Computed values

| Crystal | Space group | Theory | Mean atomic volume [Å^3/atom] | observed |
|---|---|---|---|---|
| CsCu2Br3 | Cmcm | LDA | 26.4 | volume = 29.52 Å³/atom (diffraction) |